First-principles data

| Compound | Symmetry | System | experimental value | Method | Remark | Result |
|---|---|---|---|---|---|---|
| massicot (lead monoxide) | - | - | volume 19.08 Å³/atom (diffraction) | vdW-DF2 | - | volume 22.6 Å³/atom |
| NbSn2TiSe8 | P3m1 | (0001) biaxial strain, ε = -2% | - | r2SCAN+D3(BJ) | - | volume 23.5 Å³/atom |
| monoclinic zirconium oxide | P21/c | -3% strain applied along the [001] axis | - | r2SCAN | - | energy relative to the unstrained cell 5.653 meV/atom; uniaxial stress, positive in tension -4.728 GPa |
| SnGeO4 | I-4 | - | - | HSE06 | - | calculated smallest direct gap 4.954 eV; median energy of the optical transitions 11.50 eV |
| AlIn2La6Ge | F222 | - | - | PBEsol | without LO-TO splitting | highest zone-center phonon 243 cm-1 |
| C2H8IN | C2/m | at 4.5 GPa | - | HSE06+D3(BJ) | - | volume 8.9 Å³/atom |
| WPt2Se3Te3 | Cm | at 4 GPa | - | optB88-vdW | - | density of states within about 0.2 eV of the Fermi level 0.618 states/eV per atom |
| Al3NiRu2 | P4/mmm | +1.6% strain applied along the [001] axis | - | LAK | - | density of states within about 0.2 eV of the Fermi level 0.494 states/eV per atom |
| LiCsTeBr4Cl2 | C2 | at a pressure of 2 GPa | - | HSE06 | doubtful: two programs disagree under PBEsol | lattice constant b 11.93 Å |
| Mo2Al2CrC5 | R3m | - | - | PBEsol | - | density of states within about 0.2 eV of the Fermi level 0.525 states/eV per atom; spin polarisation near the Fermi level 25.63 %; largest spin moment on one atom 0.801 μB |
| GaSCl | P21/m | - | - | PET-MAD-S 1.6+D3(BJ) (machine-learned potential) | - | volume 23.9 Å³/atom |
| VRbBr6 | F-43m | - | - | PET-OMat-S (machine-learned potential) | - | longitudinal speed of sound in a polycrystal 1.464 km/s; transverse speed of sound in a polycrystal 0.655 km/s; elastic Debye temperature 65.71 K |
| C40 tantalum disilicide | - | - | volume 14.47 Å³/atom (diffraction) | vdW-DF3-opt1 | - | volume 14.6 Å³/atom |
| NiSb2O6 | Cmmm | - | - | v2-sregTM | - | magnetic moment 0.22 μB/atom |
| ZnCdK2F6 | Fm-3m | - | - | PET-MAD-S 1.6 (machine-learned potential) | - | formation energy -2.79 eV/atom |
| wurtzite BeO | P63mc | -1.2% uniaxial strain along [1-100] | unstrained BeO (wurtzite, P63mc): band gap 10.6 eV | MS1 | - | calculated smallest direct gap 8.540 eV |
| C3H12InN | R3m | at a pressure of 3 GPa | - | DD-RSH-CAM | - | calculated smallest direct gap 8.059 eV |
| AgBSe2 | C2/c | - | - | PBEsol | - | formation energy -0.03 eV/atom |
| CdZnGe2P2As2 | C2 | under +3% shear between [010] and [100] | - | r2SCAN | - | electron effective mass 0.07 m_e |
| SnMnSc | Pnma | - | - | PBEsol | - | calculated band gap 0.00 eV |
| SnGaZnCu4Mn | P4/mmm | - | - | PBEsol | - | volume 13.6 Å³/atom |
| tellurium | P3121 | +2.4% strain applied along the [0001] axis | - | TPSSh | - | energy relative to the unstrained cell 2.542 meV/atom; uniaxial stress, positive in tension 0.983 GPa |
| Hg3BeSeTe3 | Amm2 | - | - | HSE06 | - | volume 30.2 Å³/atom |
| disilver dimolybdate | P-1 | (100) biaxial strain, ε = -2% | unstrained Ag2Mo2O7 (P-1): volume 13.37 Å³/atom (diffraction) | PBEsol | - | volume 13.1 Å³/atom |
| AgCuPd6Fe2 | Cm | - | - | WC | - | magnetic moment 0.74 μB/atom |
| carbon diselenide | Cmce | at a pressure of 3 GPa | - | rVV10 | doubtful | hole mass (harmonic mean over directions) 0.393 m_e |
| lanthanum pyrosilicate | C2/m | at a pressure of 10 GPa | La2Si2O7 (P-1) at ambient pressure: volume 13.17 Å³/atom (diffraction) | MACE-MPA-0+D3(BJ) (machine-learned potential) | - | volume 13.2 Å³/atom |
| PtNbS3Se | P3m1 | - | - | r2SCAN+rVV10 | - | density 6.392 g/cm³; mean distance to the nearest neighbour 2.454 Å; lattice constant a 3.494 Å; lattice constant c 11.38 Å; mean distance from the Nb site to its 6 nearest neighbours 2.550 Å |
| In3AuP2Te2 | P-4m2 | - | - | PBEsol | - | lowest optical phonon at the zone centre (negative if imaginary) 16.82 cm⁻¹ |
| SnZn5S5Se | Pm | - | - | PBEsol | - | formation energy -0.66 eV/atom |
| HfSc2SrO6 | R-3 | - | - | HSE06 | - | bulk modulus 143 GPa |
| Ti2ZrCr2CO4 | Imm2 | - | - | PBEsol | doubtful | volume 9.8 Å³/atom |